MS-PBEl gives scheelite-type MoBaO4 a heat of formation of -2.54 eV per atom. Measurements on it find a formation enthalpy of -373.8 kcal/mol (298 K).
optB88-vdW predicts that tetragonal Ga2HgSc3 (#123) (remark: doubtful: it includes the strain energy of another functional's geometry) has a heat of formation of -0.56 eV per atom.
LDA gives orthorhombic PtSnSe4 (#74) a heat of formation of -0.37 eV per atom.
r²SCAN predicts that LuVSe4 (I41/a) has a heat of formation of -1.04 eV per atom.
OFR2 predicts that orthorhombic Ga4NP2As (#25) has a heat of formation of -0.37 eV per atom.
optB86b-vdW gives trigonal MoSn3S6Se2 (#156) (remark: doubtful: it includes the strain energy of another functional's geometry) a heat of formation of -0.47 eV per atom.
rev-vdW-DF2 predicts that tetragonal Zr2Ge (#140) has a heat of formation of -0.72 eV per atom.
MS-PBEl gives cubic GaP (#205) (remark: doubtful: it includes the strain energy of another functional's geometry) a heat of formation of -0.22 eV per atom. In the lab, GaP (cubic, F-43m) shows a formation enthalpy of -102 kJ/mol.
PET-MAD-S 1.6 (machine-learned potential) predicts that monoclinic TlNaSeS2 (#9) has a heat of formation of -0.55 eV per atom.
WC predicts that rhombohedral Cu2PtLa (#160) has a heat of formation of -0.43 eV per atom.
MS0 gives trigonal PtHfS4 (#164) (remark: doubtful: it includes the strain energy of another functional's geometry) a heat of formation of -1.01 eV per atom.
SevenNet-0 (machine-learned potential) gives HfZr2Ir6Pt3 (C2/m) a heat of formation of -0.81 eV per atom.
PET-MAD-S 1.6 (machine-learned potential) predicts that hexagonal Al3ZnMg3Ge2 (#189) has a heat of formation of -0.12 eV per atom.
r²SCAN gives rhombohedral VBaF6 (#166) a heat of formation of -3.63 eV per atom.
LDA predicts that LaYSc2Au4In4 (C2/m) (remark: doubtful: it includes the strain energy of another functional's geometry) has a heat of formation of -0.68 eV per atom.
PET-OMat-S (machine-learned potential) gives tetragonal Ga5IrHf (#123) a heat of formation of -0.40 eV per atom.
HSE predicts that tetragonal GaRhCa (#129) has a heat of formation of -0.82 eV per atom.
LDA predicts that rhombohedral LiNO3 (#155) has a heat of formation of -1.33 eV per atom. When LiNO3 (R-3c) is measured, the formation enthalpy is -482.9 kJ/mol (298.15 K, National Bureau of Standards evaluation of thermochemical measurements).
MACE-MPA-0 (machine-learned potential) predicts that orthorhombic Zr2HfC (#65) has a heat of formation of -0.38 eV per atom.
mBEEF gives rhombohedral Bi2Pb2STe4 (#160) (remark: doubtful: it includes the strain energy of another functional's geometry) a heat of formation of -0.27 eV per atom.
GGA-PBEsol gives monoclinic ScYLi2Se2S2 (#10) a heat of formation of -1.76 eV per atom.
RPA@r2SCAN predicts that orthorhombic BiAlO4 (#65) has a heat of formation of -1.86 eV per atom.
r²SCAN predicts that monoclinic Al2GaIn3P4As2 (#8) has a heat of formation of -0.50 eV per atom.
r²SCAN gives tetragonal HfTiCN (#119) a heat of formation of -1.52 eV per atom.
optB88-vdW predicts that cubic In2La (#227) has a heat of formation of -0.46 eV per atom.
MS2 gives hexagonal Al5Nb (#182) (remark: doubtful: it includes the strain energy of another functional's geometry) a heat of formation of -0.22 eV per atom.
PET-OMat-S+D3(BJ) (machine-learned potential) predicts that tetragonal ScMgNS (#123) has a heat of formation of -1.49 eV per atom.
AM05 predicts that monoclinic CdZn2MgSTe3 (#6) (remark: doubtful: it includes the strain energy of another functional's geometry) has a heat of formation of -0.55 eV per atom.
MS-PBEl predicts that orthorhombic Cd3MgSeTe3 (#25) has a heat of formation of -0.63 eV per atom.
LDA predicts that orthorhombic Pb3Sn2Si3 (#35) (remark: doubtful: it includes the strain energy of another functional's geometry) has a heat of formation of 0.30 eV per atom.
r²SCAN gives monoclinic Ga4B2N4AsP (#8) a heat of formation of -0.43 eV per atom.
WC predicts that hexagonal Pt5Ba (#191) has a heat of formation of -0.46 eV per atom.